{"compound": "tetragonal S4 Si1 Ti1", "space_group": "I-4", "method": "the Bethe-Salpeter equation (on r2SCAN's bands)", "Eb^BSE (lowest singlet exciton) [eV]": 0.434, "energy separation from S1 to the first bright excitonic state [meV]": 0.000, "first bright exciton's total oscillator strength [per nm³]": 0.24, "lowest bright exciton oscillator strength for optimally polarised light [per nm³]": 0.4, "E(S1) − E(T1) [meV]": 80.0}
{"compound": "monoclinic Ca1 S4 Sc2", "space_group": "C2/m", "system": "temperature: 300", "method": "Boltzmann equation in r2SCAN", "average κL at 300 K (BTE, r2SCAN) [W/mK]": 4.51, "lowest directional κL at 300 K (r2SCAN) [W/mK]": 1.96, "ratio of the largest to the smallest principal lattice thermal conductivity at 300 K calculated with r2SCAN": 3.5, "r2SCAN average phonon linewidth-to-frequency ratio at 300 K [%]": 1.3, "ratio of coherence conductivity κc to total lattice thermal conductivity κL at 300 K (BTE with the r2SCAN functional) [%]": 6}
{"compound": "sulvanite Cu3VS4", "space_group": "P-43m", "method": "r²SCAN", "high-frequency relative permittivity": 6.83, "lowest optic-mode frequency ω_opt,min [cm-1]": 93, "maximum zone-center phonon frequency with LO-TO splitting [cm-1]": 460}
{"compound": "monoclinic Li10 S17 Zr6", "space_group": "C2/m", "method": "r²SCAN", "remark": "without LO-TO splitting", "ω_max(Γ) [cm-1]": 424}
{"compound": "SrSi2B2O8", "space_group": "Pnma", "system": "no spin", "method": "r²SCAN", "volume [Å3/atom]": 11.1, "measured": "SrSi2B2O8 (Pnma): volume 11.08 Å³/atom (diffraction)"}
{"compound": "triclinic C2 O2 Tl1", "space_group": "P-1", "method": "r2SCAN+rVV10", "total magnetic moment per atom [μB/atom]": 0.00}
{"compound": "cubic Ba1 O3 Po1", "space_group": "Pm-3m", "method": "HSE06 with spin-orbit coupling", "HSE06 band gap including spin–orbit coupling [eV]": 0.98, "E_inv (HSE06, negative for inverted bands) [eV]": -2.42, "HSE06 topologically non-trivial gap [eV]": 0.98}
{"compound": "Mg5TlGa2", "space_group": "I4/mcm", "method": "PBEsol, quasi-harmonic to first order", "direction-averaged linear CTE at 300 K from PBEsol [10⁻⁶/K]": 23.3, "mode-averaged Grüneisen parameter at 300 K calculated with the PBEsol functional": 1.57, "thermal pressure coefficient αK_T at 300 K (PBEsol) [MPa/K]": 2.96}
{"compound": "orthorhombic Al1 Hf1 Mo1", "space_group": "Cmcm", "method": "r²SCAN", "total magnetic moment per atom [μB/atom]": 0.00}
{"compound": "RaBe3O4", "space_group": "P-62c", "method": "r²SCAN", "effective hole mass mh* along the direction of largest mass [m₀]": 2.55, "energy separation to the next band at the valence band maximum [eV]": 0.33, "smallest splitting between the lowest and next conduction bands near the conduction band minimum [eV]": 0.38, "smallest energy separation to the next band among states near the valence band maximum [eV]": 0.12}
{"compound": "monoclinic Al3 As1 S2 Se1", "space_group": "Pm", "method": "r²SCAN", "enthalpy of formation [eV atom⁻¹]": -0.98}
{"compound": "tetragonal Li1 Si1 Ti1", "space_group": "P4/nmm", "method": "r²SCAN", "enthalpy of formation [eV atom⁻¹]": -0.45}
{"compound": "demicheleite-(I) (bismuth thioiodide)", "method": "r²SCAN", "effective hole mass mh* along the direction of largest mass [m₀]": 1.77, "energy separation to the next band at the valence band maximum [eV]": 0.09, "smallest splitting between the lowest and next conduction bands near the conduction band minimum [eV]": 0.00, "smallest energy separation to the next band among states near the valence band maximum [eV]": 0.00, "limited conduction-band density-of-states mass md from r²SCAN [m₀]": 1.15}
{"compound": "rhombohedral B2 Hf1 O6 Zn1", "space_group": "R-3", "method": "r2SCAN+rVV10", "total magnetic moment per atom [μB/atom]": 0.00}
{"compound": "cubic F12 Mg4 Na3 Rb1", "space_group": "Im-3", "method": "r²SCAN", "calculated E_gap [eV]": 7.97}
{"compound": "MgIr4Al3", "space_group": "I4/mmm", "method": "phonons alone in r2SCAN, at 300 K", "electron λ_mfp (300 K, r2SCAN) [nm]": 105.7}
{"compound": "tetragonal Ba4 Bi2 Hg1", "space_group": "I4/mcm", "method": "r2SCAN+rVV10", "theoretical density [g/cm3]": 6.55, "decomposition energy (negative if stable) [meV/atom]": 188, "atomisation energy per atom [eV atom⁻¹]": 2.94, "density of states at the Fermi level [per eV per atom]": 0.39}
{"compound": "monoclinic Ac1 S1 Te3", "space_group": "P2₁/m", "method": "r2SCAN+rVV10, for the best-conducting or the mean polarisation", "ħω_p of the lowest plasmon (most conductive polarisation or polarisation average) [eV]": 13.13}
{"compound": "Pb2SnF6", "space_group": "Aem2", "method": "r²SCAN", "ε_elec from r2SCAN": 3.45}
{"compound": "Cs2RbAlF6", "space_group": "Fm-3m", "method": "r²SCAN", "volume [Å3/atom]": 18.4}
{"compound": "rhombohedral Au3 Na2 P2 Rb1", "space_group": "R-3m", "method": "r2SCAN+rVV10", "frequency of the softest optical mode at the Brillouin-zone center [cm-1]": 27, "maximum zone-center phonon frequency with LO-TO splitting [cm-1]": 357}
{"compound": "AlZr4N5", "space_group": "P3m1", "method": "r²SCAN", "transparency bandwidth above the lowest plasmon energy [eV]": 0.00, "hyperbolic window width ΔE [eV]": 0.53, "chroma in the L*a*b* color space": 35, "CIELAB L*": 93, "a* value": -7, "color coordinate b*": 34}
{"compound": "K2LiP", "space_group": "Cmcm", "method": "a model fitted to full electron-phonon transport (PBEsol, on bands fitted to HSE06's)", "n-type PF_max (averaged over directions, model fitted to full electron-phonon matrix elements) [μW/(cm K²)]": 3.1}
{"compound": "orthorhombic I5 Li4 Na1", "space_group": "Cmc2₁", "method": "r2SCAN+rVV10", "enthalpy of formation [eV atom⁻¹]": -1.36}